| Formula | Symmetry | Case | experiment | Theory | Calculated bandgap energy [eV] |
|---|---|---|---|---|---|
| GaAl<sub>3</sub>N<sub>3</sub>P | Amm2 | at a pressure of 5 GPa | - | DFT-r2SCAN | 0.00 |
| PdBi<sub>2</sub> intermetallic | Pa-3 | - | PdBi2 (C2/m): band gap 0 eV (a metal, no gap) | DFT-HSE06 | 0.00 |
| Li<sub>3</sub>Cl<sub>2</sub>At | Imm2 | (001) in-plane biaxial strain of +1.2% | - | HISS | 4.62 |
| scandium gallium copper oxide (ScGaCu<sub>2</sub>O<sub>4</sub>) | P-6m2 | m/n superlattice, m = 2, n = 2 | - | DFT-HSE06 | 2.37 |
| CsLiCdTe2 | I-4m2 | - | - | DFT-HSE06 | 2.39 |
| AlBP<sub>2</sub> | P3m1 | uniaxial strain ε = +0.5% along [1-100] | - | DFT-HSE06 | 1.18 |
| lithium titanium selenide (Li<sub>2</sub>TiSe<sub>3</sub>) | Imm2 | - | - | DFT-HSE06 | 2.47 |
| AuGa intermetallic | Pnma | - | band gap 0 eV (B31, a metal, no gap) | rMS-RPBEl | 0.00 |
| Hf4NiCu | P4/mmm | - | - | DFT-HSE06 | 0.00 |
| BiSbAs2 | R3m | - | - | DFT (LDA) | 0.00 |
| zirconium tantalum boride (Zr<sub>2</sub>TaB<sub>6</sub>) | P6/mmm | - | - | DFT-r2SCAN | 0.00 |
| wakefieldite (yttrium orthovanadate) | - | - | optical gap 4.0 eV (approximate absorption edge) | r²SCAN+rVV10 | 3.25 |